Formula & Space group & Case & measured & Functional & Calculated E$_{g}$ (direct) [eV] \\
\hline
half-Heusler HfNiSi & - & under uniaxial strain of +2.25% in the [001] direction, other dimensions fixed & - & PBE & 1.103 \\
Ba2SnTiO6 & Fm-3m & - & - & PBEsol & 2.631 \\
cubic perovskite lead(II) titanate & - & starting from the Pm-3m structure & - & PBE0 & 3.472 \\
YScO$_{3}$ (yttrium orthoscandate) & P6$_{3}$/mmc & +1.6% uniaxial strain parallel to [1$\bar{1}$00] & - & HSE06 & 4.891 \\
Al2 In3 N6 Sc1 & P3m1 & - & - & PBEsol & 0.776 \\
Hg1 Pb2 Se3 & P$\bar{3}$m1 & P = 3 GPa & - & mBJ & 0.963 \\
Al1 Ga1 O3 & R32 & - & Al1 Ga1 O3 (alloy, R-3c): band gap 6.45 eV (film, XPS energy-loss onset) & PBE0@PBE & 6.318 \\
GaInN2 & C2/m & - & In0.5Ga0.5N (alloy, wurtzite, P63mc): band gap 1.75 eV (film, 295 K, optical absorption) & PBE & 0.209 \\
I2 Mg1 O6 & P2$_{1}$ & - & - & LAK & 4.001 \\
PbMg5S3Se3 & Cm & - & - & LDA & 2.397 \\
InGaS2 & P-6m2 & +2.25% biaxial strain in the (0001) plane & - & r²SCAN+D3(BJ) & 1.024 \\
Ge6 Si5 Sn1 & P$\bar{4}$m2 & +2.25% shear, axes [110] and [001] & - & HSE06@PBE & 0.813 \\
wurtzite CdTe & P63mc & +1% biaxial strain in the (0001) plane, other dimensions held & CdTe (P63mc): band gap 1.47 eV (film, UV-Vis absorption) & PBE0@PBE & 2.149 \\
Al2 Ba1 Hf1 O6 & R32 & cell parameters taken from BaAl$_{2}$TiO$_{6}$ & - & HSE03 & 4.482 \\
w-boron nitride & P6$_{3}$mc & - & BN (hexagonal (h-BN), P63/mmc): smallest direct gap 6.45 eV (film, doped, 300 K, photocurrent excitation spectroscopy) & HSE06 & 9.895 \\
Ba2BiTaO6 & C2/m & -1% biaxial strain in the (001) plane & Ba2BiTaO6 (R-3): band gap 3.2 eV (film, 40 nm, optical absorption) & PBE0@PBE & 4.185 \\
Al1 As6 Ga4 In1 & P3m1 & - & - & HSE06@PBE & 0.990 \\
Mg1 Se2 Zn1 & P3m1 & +1.5% uniaxial strain parallel to [11$\bar{2}$0] & - & HSE06@PBE & 2.426 \\
AlTaO$_{4}$ (aluminum orthotantalate) & P$\bar{4}$m2 & - & - & HSE06 & 4.445 \\
Ga3 In1 Se4 & P3m1 & - & - & r2SCAN & 1.055 \\
Mg2CdSnO4 & Pm & at 2 GPa & - & HSE06@PBE & 1.447 \\
Ga1 In1 Sc2 Se6 & R3 & - & - & PW91 & 0.496 \\
PbHgSeTe & R3m & - & - & HSEsol & 0.828 \\
Al3 As2 Sb1 & I$\bar{4}$m2 & -1% (001) biaxial strain & - & r2SCAN & 1.642 \\
In3GaSe4 & P3m1 & -2% biaxial strain in the (0001) plane & - & LDA & 0.505 \\
Al4Se3S & P3m1 & +2.4% biaxial strain in the (0001) plane & - & HSE06 & 2.424 \\
rocksalt magnesium selenide & - & - & MgSe (zinc blende, F-43m): band gap 4.05 eV (300 K) & r²SCAN+D3(BJ)-ATM & 3.554 \\
Cu2 Ga1 O4 Sc1 & P$\bar{3}$m1 & P = 3 GPa & - & PBEsol & 1.648 \\
hexagonal diamond elemental silicon & P6$_{3}$/mmc & - & Si (Fd-3m): smallest direct gap 3.4 eV (298 K, at Γ) & PBE & 1.035 \\
NaMgF3 & Pm-3m & - & - & WC & 6.601 \\
Ru$_{2}$Si$_{3}$ (diruthenium trisilicide) & Pbcn & +5.4% shear, axes [001] and [100] & unstrained Ru2Si3 (orthorhombic, Pbcn): band gap 1.08 eV (single crystal, from intrinsic-region resistivity, electrical resistivity) & PBEsol & 0.519 \\
Sb2 Se2 Te1 & - & 2D slab, biaxially strained in plane by +0.75% & - & r2SCAN & 1.072 \\